{"compound": "Ba4AsCl5", "space_group": "Immm", "method": "MACE-MPA-0 (machine-learned potential)", "remark": "without LO-TO splitting", "ω_max(Γ) [1/cm]": 178}
{"compound": "Ni2Co5Cu", "space_group": "Cmmm", "method": "PBEsol", "magnetic moment per atom [Bohr magnetons per atom]": 1.16}
{"compound": "BaYAlO4", "space_group": "Imma", "system": "on the lattice of BaScAlO4", "method": "HSE06", "calculated bandgap energy [eV]": 3.78}
{"compound": "LuWN3", "space_group": "R3c", "method": "PBEsol", "cell volume per atom [A^3/atom]": 11.9}
{"compound": "W5Co", "space_group": "Cmmm", "system": "-2.25% axial strain along [100] at fixed cross-section", "method": "PBEsol+DMFT", "largest screened d-shell local moment in the paramagnetic phase [Bohr magnetons]": 0.943, "maximum short-time (τ = 0) d-shell moment [Bohr magnetons]": 1.632, "QP mass enhancement": 1.938}
{"compound": "Cs2AgSnBr5Cl", "space_group": "I4mm", "method": "PBEsol", "minimum optical phonon frequency ω_min at the Γ point (imaginary modes negative) [1/cm]": 17.90}
{"compound": "cotunnite hafnium oxide", "space_group": "Pnma", "method": "mTASK", "me* [m_0]": 0.93}
{"compound": "BaRh2O6", "space_group": "P-31m", "method": "SevenNet-0 (machine-learned potential)", "cell volume per atom [A^3/atom]": 15.4}
{"compound": "MnP-type vanadium monosulfide", "system": "biaxially strained by -2.4% in the (010) plane", "method": "r2SCAN", "cell volume per atom [A^3/atom]": 13.2, "experimental value": "unstrained VS (Pnma): volume = 14.11 Å³/atom (diffraction)"}
{"compound": "fcc nickel", "system": "uniaxial [111] strain of -1.5%", "method": "r2SCAN", "calculated bandgap energy [eV]": 0.00, "experimental value": "unstrained Ni (Fm-3m): band gap = 0 eV (a metal, no gap)"}
{"compound": "Zr3GeO8", "space_group": "I-42m", "system": "+1.2% shear strain between [001] and [110]", "method": "PET-OMat-S (machine-learned potential)", "E_strain [meV atom⁻¹]": 0.150, "shear stress [GPa]": 0.330}
{"compound": "MgGe2", "space_group": "I4/mmm", "method": "r2SCAN", "calculated bandgap energy [eV]": 0.00}
{"compound": "Fe3Ni2", "space_group": "P-3m1", "system": "in the Al3Ni2 lattice", "method": "optB88-vdW+SOC", "magnetic moment per atom [Bohr magnetons per atom]": 1.94, "experimental value": "unstrained Fe0.6Ni0.4 (alloy, Fm-3m): saturation moment per atom = 1.82 μB"}
{"compound": "BaYPt4", "space_group": "F-43m", "method": "MACE-MPA-0 (machine-learned potential)", "B0 [GPa]": 122}
{"compound": "LiSb3O4Br2", "space_group": "Amm2", "system": "on the lattice of LiSb3O4Cl2", "method": "PBEsol", "Debye characteristic temperature from elastic data [K]": 317.4}
{"compound": "Nb6FeBi2", "space_group": "P-62m", "system": "-4.5% (11-20) biaxial strain, out-of-plane dimension fixed", "method": "r2SCAN", "remark": "doubtful: the cells may differ in a second way, such as a distortion that only some of them made, so their differences needn't come from the stated change", "min. Nb–1NN distance [Å]": 2.408}
{"compound": "In3P2Sb", "space_group": "I4/mmm", "system": "under an applied pressure of 2 GPa", "method": "r²SCAN-L", "calculated bandgap energy [eV]": 0.00}
{"compound": "Y3Co7Ir2", "space_group": "R-3m", "method": "PBEsol", "E_f [eV atom⁻¹]": -0.21}
{"compound": "BaAg2Si", "space_group": "P6_3/mmc", "method": "r2SCAN", "E_f [eV atom⁻¹]": -0.19}
{"compound": "PbGe3O8", "space_group": "C2/m", "system": "uniaxial [010] strain of +1.6%", "method": "HSE06@PBE", "calculated bandgap energy [eV]": 1.92}
{"compound": "CaLa2O4", "space_group": "Fd-3m", "method": "AM05", "calculated Eg^dir [eV]": 3.920}
{"compound": "GdLa3O", "space_group": "P4/mmm", "method": "HSE06", "B0 [GPa]": 48}
{"compound": "BaYMn4P4", "space_group": "P4/mmm", "system": "under an applied pressure of 1.5 GPa", "method": "SevenNet-l3i5 (machine-learned potential)", "cell volume per atom [A^3/atom]": 16.3}
{"compound": "InSn", "space_group": "P-6m2", "method": "r2SCAN", "E_f [eV atom⁻¹]": 0.13}